Calculated properties

DFT (r2SCAN) gives Hf2S in P63/mmc (+2.4% biaxial strain in the (10-10) plane) (remark: without LO-TO splitting) a highest Γ-point phonon frequency of 291 cm^-1.
hybrid DFT (HSE06) predicts that AuPdZn10 in C2/m has a density of states within about 0.4 eV of the Fermi energy of 0.189 states/eV per atom.
SevenNet-0 (machine-learned potential) predicts that BaCaHgSb2 in Cmc2_1 has a mean atomic volume of 34.1 Å3/atom.
optB88-vdW predicts that O4RhW in Cmmm (on the lattice of WCrO4) has a density of states within about 0.4 eV of the Fermi energy of 0.232 states/eV per atom.
SevenNet-0 (machine-learned potential) gives rhombohedral BaTiO3 in R3m (remark: without LO-TO splitting) a highest Γ-point phonon frequency of 534 cm^-1. Experiment gives it a highest zone-centre phonon of 522 cm⁻¹ (single crystal, Raman scattering).
DFT-PBEsol predicts that Si2Ta2W in P4/mbm has a density of states within about 0.2 eV of the Fermi energy of 0.531 states/eV per atom, a G_VRH of 132.3 GPa, an isotropic Young's modulus in the Voigt–Reuss–Hill (VRH) scheme of 335.0 GPa, a C11 of 424.2 GPa, a C12 of 157.2 GPa and a C13 of 173.0 GPa.
hybrid DFT (HSE06) gives Ag2B2S3Se in P1 (remark: doubtful: it relaxed to a cell whose proportions differ from the given one's by over 8%) a largest normal-mode wavenumber at the simulation cell's Brillouin-zone center of 818.3 cm^-1.
DFT (LDA) predicts that Ti3Mo3Ge2Si in P-62m (+2% uniaxial strain along [0001], other dimensions held) has a density of states within about 0.2 eV of the Fermi energy of 0.916 states/eV per atom.
GAM gives CoRhZr2 in P4/mmm a formation energy from the elements of -0.43 eV per atom.
PET-OMAD-S (machine-learned potential) predicts that Br6Na2PbSr in R3 (remark: without LO-TO splitting) has a highest Γ-point phonon frequency of 151 cm^-1.
DFT (r2SCAN) gives Pt2Mo-type MoNi2 a mean atomic volume of 12.0 Å3/atom.
r²SCAN+D4 predicts that GaInSe4Sr in I222 has a mean atomic volume of 27.8 Å3/atom.
hybrid DFT (HSE06) gives Ga2GeTe4 in C2/m (on the lattice of Sc2GeTe4) a calculated electronic band gap of 0.00 eV.
PET-OMat-S (machine-learned potential) gives Ga7P5Sb2 in R3m a G_VRH of 36.96 GPa, an isotropic Young's modulus in the Voigt–Reuss–Hill (VRH) scheme of 92.39 GPa, a C11 of 113.9 GPa, a C12 of 34.95 GPa, a C13 of 31.23 GPa and a C33 of 132.0 GPa.
hybrid DFT (HSE06) gives RuTi2W2 in I4/mmm a formation energy from the elements of -0.43 eV per atom.
hybrid DFT (HSE06) gives Ca4LiN6P3 in Im-3m a density of states within about 0.4 eV of the Fermi energy of 0.226 states/eV per atom, a G_VRH of 37.33 GPa, an isotropic Young's modulus in the Voigt–Reuss–Hill (VRH) scheme of 93.85 GPa, a C11 of 114.8 GPa, a C12 of 39.26 GPa and a C44 of 37.05 GPa.
DFT-PBEsol gives Li7O2Cl3 in I4/mmm (remark: doubtful) a reciprocal of the direction-averaged inverse hole effective mass of 1.567 m_e.
MS-B86bl gives BC3Zr3 in P4/mmm a density of states within about 0.2 eV of the Fermi energy of 0.208 states/eV per atom.
DFT (r2SCAN) gives SmAg2In in I4/mmm a mean atomic volume of 22.5 Å3/atom. When SmAg2In (Fm-3m) is measured, the volume is 21.45 Å³/atom (diffraction).
DFT-PBEsol gives NbW3 in P4/mmm a formation energy from the elements of -0.06 eV per atom.
r²SCAN+D3(BJ)-ATM gives HfZrSiGeO8 in I-4m2 a calculated electronic band gap of 5.47 eV.
DFT (r2SCAN) predicts that MoNZr in P4/nmm (at 16 GPa) has a min. optical phonon freq. at Γ (imag. as negative) of 143.1 cm^-1.
Stillinger-Weber (force field) gives CdHg2Te4Zn in Cm a G_VRH of 17.14 GPa, an isotropic Young's modulus in the Voigt–Reuss–Hill (VRH) scheme of 45.61 GPa, a ν_VRH of 0.331, a longitudinal wave velocity of the polycrystalline aggregate of 3.115 km/s, an aggregate shear-wave velocity VS of 1.566 km/s and a Debye characteristic temperature from elastic data of 164.1 K.
DFT-PBEsol gives Cd5S5SnTe in P3m1 (remark: without LO-TO splitting) a highest Γ-point phonon frequency of 247 cm^-1.